Simulation summary

Task: estimate the PET-OMat-S+D3(BJ) (machine-learned potential) result for HgF (space group I4/mmm) (at 8 GPa).
Answer: volume 16.3 Å3/atom
As measured, HgF (I4/mmm) at ambient pressure has a volume of 18.25 Å³/atom (diffraction).

Task: estimate the PBEsol+D3 result for Li2HgSiS3Se (space group Cm).
Answer: volume 20.5 Å3/atom

Q: What does r2SCAN+rVV10 give for SrPb4 (space group I4/mmm)?
A: The volume is 34.8 Å3/atom.

Q: What does LDA give for BaMgAg (space group P4/nmm)?
A: The volume is 28.6 Å3/atom.

Task: estimate the GGA-PBEsol result for CdSnSe2 (space group P4/mmm).
Answer: volume 24.2 Å3/atom

Q: What does AM05 give for LaNi2P2 (space group I4/mmm) (under biaxial strain of +1% in the (001) plane)?
A: The volume is 15.0 Å3/atom.
In experiments on unstrained LaNi2P2 (I4/mmm), the volume is 15.47 Å³/atom (diffraction).

Task: estimate the r2SCAN+rVV10 result for ScAl2CNO (space group R-3m) (-3% uniaxial strain along [11-20]).
Answer: volume 10.9 Å3/atom

Q: What does r2SCAN+D4 give for B2NP (space group P-4m2) (ε_[001] = +2%, uniaxial)?
A: The volume is 8.7 Å3/atom.

Q: What does PET-OMAD-S (machine-learned potential) give for K2O (space group P4_2/mnm)?
A: The volume is 25.2 Å3/atom.
In experiments on K2O (Fm-3m), the volume is 22.22 Å³/atom (diffraction).

Q: What does GGA-PBEsol give for chalcopyrite CuAlSe2 (under biaxial strain of +1% in the (100) plane)?
A: The volume is 21.4 Å3/atom.
Measurements on unstrained CuAlSe2 (I-42d) find a volume of 21.54 Å³/atom (diffraction).

Q: What does SG4 give for NbRuGe (space group P-6m2)?
A: The volume is 15.1 Å3/atom.

Q: What does MACE-MPA-0 (machine-learned potential) give for Mg2Si2PSbAs2 (space group C2) (under biaxial strain of -1.5% in the (001) plane)?
A: The volume is 24.2 Å3/atom.